With r²SCAN+rVV10, we obtain for Al3AsSeS2 (space group Cm, No. 8) a volume of 20.8 Å³/atom.

Calculations on B3NAs2 (space group P3m1, No. 156) with PET-OMat-S (machine-learned potential) yield a volume of 11.4 Å³/atom.

With optPBE-vdW, we obtain for InMg2SbO6 (space group R3, No. 146) a formation energy of -2.23 eV/atom.

With WC, we obtain for Cu2SnS2Te (space group Imm2) a bulk modulus of 65 GPa.

Calculations on WAlO4 (space group Cmmm) (+1.5% biaxial strain in the (001) plane) with HSE06 hybrid DFT yield a volume of 10.1 Å³/atom. When unstrained WAlO4 (C2/m) is measured, the volume is 9.78 Å³/atom (diffraction).

Calculations on AlHf4C3 (space group P63/mmc, No. 194) ((11-20) plane strained biaxially by +1%) with DFT (PBEsol) yield a density of states within about 0.4 eV of the Fermi level of 0.229 states/eV per atom, an energy relative to the unstrained cell of 3.152 meV/atom and a mean in-plane stress, positive in tension of 3.846 GPa.

Calculations on CaRb2F2I2 (space group I4/mmm, No. 139) with DFT (PBEsol) yield an elastic Debye temperature of 190.8 K.

Calculations on AlNbTiC (space group P-3m1, No. 164) (P-3m1 configuration, 17% heteroatomic pairs) with WC yield a theoretical band gap of 0.00 eV.